Computed values

orthorhombic chromium diiodide by PBE+U → highest spin moment of any atom 3.808 Bohr magnetons; vs experiment: ordered moment = 2.95 μB (for Cr, 8 K, time-of-flight neutron powder diffraction)
V6HgGe (space group Pm-3) by GGA-PBE (remark: doubtful) → DOS within ~0.4 eV of E_F 1.381 states/eV per atom
C2N4Nb3Ta3 (space group No. 8) by GGA-PBEsol → unit cell dimension a 12.09 Å, unit cell dimension b 2.997 Å, unit-cell edge length c 7.517 Å, β (conventional cell) 111.1 degrees
Cl2HfN2Ti (space group No. 11), atomically thin sheet, 2L by vdW-DF-cx → calculated minimum direct band gap 1.095 eV